compound  space group  case  method  remark  computed direct band gap [eV]  lab value
antifluorite Rb2Se  Fm-3m  -  PBEsol  -  2.167  -
orthorhombic SnGeSe2  Pmn2_1  -  GW (G₀W₀@PBE)  -  1.095  -
α-quartz SiO2  P3221  +3% uniaxial strain along [1-100]  PBE  -  5.879  unstrained SiO2 (P42/mnm): optical gap 8.75 eV (single crystal, 290 K, optical absorption threshold)
rhombohedral Cd2Ge2N3Cl3  R3  -  HSE06@PBE  -  2.194  -
GeBi2Te4  -  2D form, -1% uniaxial strain along the shortest lattice vector  PBEsol  -  0.566  -
monoclinic InGaPAs  Cm  ε_biax = -0.75% in the (001) plane  TASK  -  1.226  -
cubic HfSiO4  F-43m  -  B3LYP  -  6.557  -
trigonal AlBiO4  P3_221  -  HSE06  -  2.845  -
rhombohedral Ag2TaNbO6  R3  -  PBE0@PBE  -  4.464  -
rhombohedral Zn2HfSnO6  R3  -1% [0001] uniaxial strain  PBE  -  2.531  -
orthorhombic NaAs  P2_12_12_1  at 2 GPa  TPSS  doubtful: the cell may not be fully relaxed  0.816  -
zinc-blende AlP  F-43m  +0.75% [001] uniaxial strain  LDA  -  3.169  unstrained AlP (F-43m): smallest direct gap 3.6 eV (298 K, at zone centre)
monoclinic W4S5Se3  Pm  ε_biax = -1% in the (001) plane  GFN1-xTB (tight binding)  -  1.513  -
tetragonal Pb3In2O6  I4/mmm  -  AM05  -  1.331  -
magnesite (MgCO3)  R-3c  -  GW (G₀W₀@PBE)  -  8.772  -
triclinic Sn3Ge3Si6N16  P1  -  HSE06@PBE  -  4.086  -
monoclinic BaGa2As2  P2_1/c  -4.5% biaxial (010) strain at constant perpendicular cell length  HSE06@PBE  -  1.826  -
orthorhombic Pb3ZrTi2O9  Pmm2  ε_biax = +3% in the (100) plane  optB88-vdW  -  2.204  -
SnGe7Se8  Cm  -1% uniaxial strain along [100]  LDA  -  0.750  -
rutile SnO2  P42/mnm  at 8 GPa  PBE+D3(BJ)  doubtful  1.209  SnO2 (rutile, P42/mnm) at ambient pressure: band gap 3.5 eV
trigonal InGaS2  P-3m1  -  LDA  -  0.770  -
MoW2S3Se3  -  2D form  PBEsol  -  1.692  -
monoclinic SnGe6Si3  Cm  +1.2% [100] uniaxial strain  HSE06@PBE  doubtful: the step to a band edge, which was taken from another method's bands, may not hold here  0.947  -
Hf2ZrSnO8  Pmm2  -  PBEsol  -  2.860  -
cubic K2PtBr6  Fm-3m  -  GW (G₀W₀@PBEsol)  -  2.902  -
Sr2Nb2O7  Cmc21  -1% biaxial strain in the (100) plane  PW91  -  2.784  unstrained Sr2Nb2O7 (layered perovskite, Cmc21): band gap 3.9 eV
hexagonal ZnTe  P6_3mc  -  PBE  -  1.071  ZnTe (F-43m): band gap 2.2 eV (approximate)
rock-salt LiBr  Fm-3m  -  PBEsol  -  4.985  band gap 7.6 eV (rock salt, mostly low-temperature values)
cubic CdGa2S4  Fd-3m  -1.2% [001] uniaxial strain  HSE06@PBE  -  2.569  unstrained CdGa2S4 (thiogallate, I-4): smallest direct gap 3.25 eV (300 K, forbidden transition, optical)
Ag2S  Cmcm  -1.6% biaxial strain in the (001) plane  HSE06@PBE  -  2.232  unstrained Ag2S (P21/c): band gap 1.1 eV (approximate)
GeBiSbTe4  -  2D form, under an in-plane biaxial strain of +1%  GLLB-SC  -  0.809  -
Cs2YAsSe  P-6m2  +1.6% uniaxial strain along [11-20]  SCAN  doubtful: the gap is so narrow that the bands may be crossed or inverted  0.067  -